Calculated properties

[PBEsol] GaSc3Cu4O8 (P-3m1): CBM effective mass = 0.57 m_e
[PBE+D3] SbAs7 (Pm), +1.5% biaxial strain in the (100) plane, other dimensions held: DOS within ~0.2 eV of E_F = 0.094 states/eV per atom
[r2SCAN] Nb2Ta2HfN5 (I4mm): DOS within ~0.2 eV of E_F = 0.334 states/eV per atom
[PBEsol] Ti2V2Mn2FeCo (P4mm): mean atomic volume = 12.0 Å³/atom
[PBE] NbAlPb2O6 (P4/mmm), +2% biaxial strain in the (001) plane: out-of-plane strain normal to (001) = -1.587 %
[PBEsol] AlGaAs2 (P3m1), -2.4% biaxial strain in the (0001) plane, other dimensions held: frequency of the lowest Γ-point optical mode (negative values denote imaginary frequencies) = 55.33 1/cm
[PBEsol] Hg-1223 (Cu3Ca2Ba2HgO8), +1.6% uniaxial strain along [100]: strain energy = 1.600 meV per atom, uniaxial stress (tension positive) = 2.370 GPa
[PET-OMAD-S (machine-learned potential)] Cs2GeBrI5 (I4mm): VRH shear modulus G = 4.51 GPa, E_VRH = 11.89 GPa, elastic modulus C11 = 19.19 GPa, elastic modulus C12 = 6.65 GPa, elastic modulus C13 = 8.53 GPa, elastic modulus C33 = 13.43 GPa
[HSE06@PBE] wurtzite InP: calculated minimum direct band gap = 1.159 eV; vs lab value: InP (P63mc): band gap = 1.42 eV (nanostructure, 300 K, photoluminescence)
[r2SCAN] Pb5C3Ge2 (P3m1): calculated band gap E_g = 0.00 eV
[GFN1-xTB (tight binding)] B6N5As (P-6m2) (remark: doubtful: it relaxed to a cell whose proportions differ from the given one's by over 8%): bulk modulus K = 130 GPa
[GFN1-xTB (tight binding)] Bi6Te5Se (P3m1), -2% uniaxial strain along [1-100]: mean atomic volume = 30.0 Å³/atom
[PBE] NbZrCN (R3m) (remark: doubtful: it includes the strain energy of another functional's geometry): heat of formation = -1.12 eV per atom
[GFN1-xTB (tight binding)] CSi3 (R3m): mean atomic volume = 16.3 Å³/atom
[PBEsol] Ru3Mn3AsP2 (P-6): calculated band gap E_g = 0.00 eV
[PBE] Sn5SiGe6 (P31m), +2% biaxial strain in the (0001) plane: lattice parameter along the a axis = 7.611 Å, c lattice constant = 7.027 Å, crystallographic density D_x = 4.980 g/cm³, avg. NN distance r_NN = 2.602 Å, minimum first-shell distance around Sn = 2.692 Å, maximum first-shell Sn–neighbour separation r_max = 2.757 Å
[PET-OMat-S (machine-learned potential)] ZnCu2SiS4 (Pmn2_1), -2.4% biaxial strain in the (001) plane: strain energy = 10.83 meV per atom, mean in-plane stress σ_∥ (positive = tensile) = -4.002 GPa
[PBE] Ni2PdCo2Fe5 (P4/mmm), at 4 GPa: total magnetic moment per atom = 1.88 μ_B/atom
[CHGNet 0.3.0 (machine-learned potential)] cubic Co3O4 (remark: not the ground state): mean atomic volume = 9.7 Å³/atom; vs lab value: volume = 9.43 Å³/atom (301 K, diffraction)
[vdW-DF-C09] CoFeB2 (Pmc2_1), -2.4% biaxial strain in the (001) plane: DOS within ~0.2 eV of E_F = 0.552 states/eV per atom, spin polarisation near the Fermi level = -58.03 %, maximum spin magnetic moment on a single atom = 1.023 Bohr magnetons
[PBE] MgZn5S6 (Cm), +3% uniaxial strain along [001]: strain energy = 4.000 meV per atom, uniaxial stress (tension positive) = 2.166 GPa
[PBEsol] BiInNi2 (P4mm), at 16 GPa: lattice parameter along the a axis = 3.439 Å, c lattice constant = 5.220 Å, crystallographic density D_x = 11.87 g/cm³, avg. NN distance r_NN = 2.464 Å, minimum first-shell distance around Bi = 2.498 Å, maximum first-shell Bi–neighbour separation r_max = 2.722 Å
[MACE-MPA-0 (machine-learned potential)] Sn3SiO8 (R-3), on the lattice of Sn3GeO8 (remark: without LO-TO splitting): ω_max(Γ) = 664 1/cm
[PBEsol] BaH2 (Pnma): mean atomic volume = 17.5 Å³/atom; vs lab value: volume = 18.54 Å³/atom (diffraction)
[r2SCAN] ZrGeO4 (Pmmn): directionally averaged hole effective mass (harmonic mean) = 1.660 m_e
[HSE06@PBE] Ga4SbAs2P (P-42m): calculated band gap E_g = 0.82 eV
[PBEsol] Mg5SnO6 (Cm) (remark: doubtful): directionally averaged hole effective mass (harmonic mean) = 3.968 m_e
[PBE] MoTiN2 (P-6m2), at 3 GPa: mean atomic volume = 9.8 Å³/atom
[TASK] GaAlP2 (P-4m2): directionally averaged hole effective mass (harmonic mean) = 0.313 m_e
[r2SCAN] NaKO (F-43m): mean atomic volume = 18.1 Å³/atom
[PBEsol] TiMoNi4 (F-43m): total magnetic moment per atom = 0.30 μ_B/atom
[rev-vdW-DF2] Bi2Pd2Ba (P4/mmm): heat of formation = -0.37 eV per atom